Task: estimate the PBE result for Sc2InGa3N6 (space group Cm).
Answer: lowest zone-center optical phonon frequency (negative if imaginary) -153.2 1/cm

Task: estimate the r2SCAN result for Cd2Mg2S3Te (space group Pmmm) (at 4 GPa).
Answer: V/N 20.3 Å³ per atom

Task: estimate the SevenNet-0 (machine-learned potential) result for WVO4 (space group Cmmm) (remark: doubtful: it relaxed to a cell whose proportions differ from the given one's by over 8%).
Answer: V/N 11.5 Å³ per atom

Q: What does rev-vdW-DF2 give for Mo3VS7Se (space group P3m1) (-1% biaxial strain in the (0001) plane)?
A: The out-of-plane strain ε⊥ for the (0001) orientation is 0.442 %.

Task: estimate the PBE result for Ga3As2Sb (space group Cm).
Answer: formation energy per atom -0.26 eV/atom

Q: What does PBE give for Os2CdZn4Ga (space group R-3m)?
A: The a is 4.392 angstrom, the lattice parameter c is 21.62 angstrom, the mass density is 11.37 g/cm^3, the mean nearest-neighbour (NN) spacing is 2.653 angstrom, the shortest Os–X distance (X in the first shell) is 2.625 angstrom and the maximum distance from Os to its first-shell neighbors is 3.150 angstrom.

Q: What does PBE give for TiSiN (space group I41md) (+0.8% biaxial strain in the (001) plane)?
A: The magnetization M is 0.21 μB per atom.

Task: estimate the MACE-MPA-0 (machine-learned potential) result for BaPd2PSb (space group P4mm) (+1% biaxial strain in the (001) plane).
Answer: ΔE vs. the undeformed cell 0.746 meV atom⁻¹ and average in-plane stress (σxx + σyy)/2 (tensile > 0) 0.521 GPa

Q: What does PBE0@PBE give for InGa3O6 (space group Cm)?
A: The calculated Eg^dir is 3.606 eV.
Experiment gives In0.5Ga1.5O3 (alloy, monoclinic beta-Ga2O3 type (dominant), C2/m) a band gap of 4.55 eV (film).

Q: What does LDA give for BN (space group Fmm2)?
A: The calculated Eg^dir is 4.412 eV.
Experiment gives BN (hexagonal layered, P63/mmc) a smallest direct gap of 6.36 eV (film, 300 K, photocurrent excitation spectroscopy).

Q: What does r2SCAN give for K2HF (space group P4/mmm) (+1% biaxial strain in the (110) plane)?
A: The V/N is 20.5 Å³ per atom.

Q: What does PBE give for Cu2ZnO4 (space group I41/amd) (-1% biaxial strain in the (110) plane)?
A: The V/N is 11.5 Å³ per atom.

Task: estimate the GFN1-xTB (tight binding) result for WZ indium(III) phosphide (+1.5% uniaxial strain along [0001]) (remark: without LO-TO splitting).
Answer: highest phonon wavenumber at q = 0 (without LO–TO splitting) 333 1/cm
Experiment gives unstrained InP (zincblende, F-43m) a highest zone-centre phonon of 308.2 cm⁻¹ (4.2 K, quoted from earlier work).

Q: What does r2SCAN+rVV10 give for orthorhombic CrVO4 (space group Cmcm) (+2.4% biaxial strain in the (010) plane) (remark: not the ground state)?
A: The magnetization M is 0.50 μB per atom.

Task: estimate the PBEsol result for Sn2SiGeO8 (space group P1) (+0.8% biaxial strain in the (010) plane).
Answer: ΔE vs. the undeformed cell 0.325 meV atom⁻¹ and average in-plane stress (σxx + σyy)/2 (tensile > 0) 0.366 GPa

Task: estimate the LDA result for GaAlP2 (space group P3m1) (on the lattice of GaAlAs2).
Answer: stiffness matrix element C33 135.3 GPa, stiffness matrix element C44 40.00 GPa, νH 0.155, polycrystalline P-wave velocity 6.238 km s⁻¹, isotropic aggregate VS 3.986 km s⁻¹ and θD from the mean sound velocity 463.6 K